Calculated properties

Compound; Space group; Case; expt.; Theory; Remark; Result
GaB2N2Sb; P3m1; -; -; HSE06; doubtful: it includes the strain energy of another functional's geometry; formation energy from the elements 0.2 eV atom⁻¹
AuBa2As; R-3m, rhombohedral; -; -; AM05; -; electron effective mass 0.25 m0
rutile germania; P4_2/mnm, tetragonal; (110) in-plane biaxial strain of -1%; -; LDA; -; "energy difference ΔE with respect to the unstrained lattice 3.912 meV/atom; ⟨σ_∥⟩ (tension positive) -6.811 GPa"
Y3Sc2Al2N7; R-3m; -; -; PBEsol; -; "VRH shear modulus G 116.9 GPa; Young's modulus E in the Hill approximation 292.6 GPa; c11 352.7 GPa; c12 130.6 GPa; c13 97.26 GPa; c33 409.1 GPa"
rock-salt indium(III) phosphide; Fm-3m, cubic; -0.75% axial strain in the [111] direction; unstrained InP (F-43m): volume = 25.27 Å³/atom (diffraction); PBEsol; -; average volume per atom 20 A^3/atom
Co4NiTa; F-43m, cubic; -; -; r2SCAN; doubtful; formation energy from the elements -0.1 eV atom⁻¹
InScO2; P6_3/mmc, hexagonal; -; -; HSE06; -; electron effective mass 0.21 m0
Ag4CaSrS4; C2/m, monoclinic; constrained to the BaCaAg4S4 lattice; -; HSE06; -; calculated E_gap 1.7 eV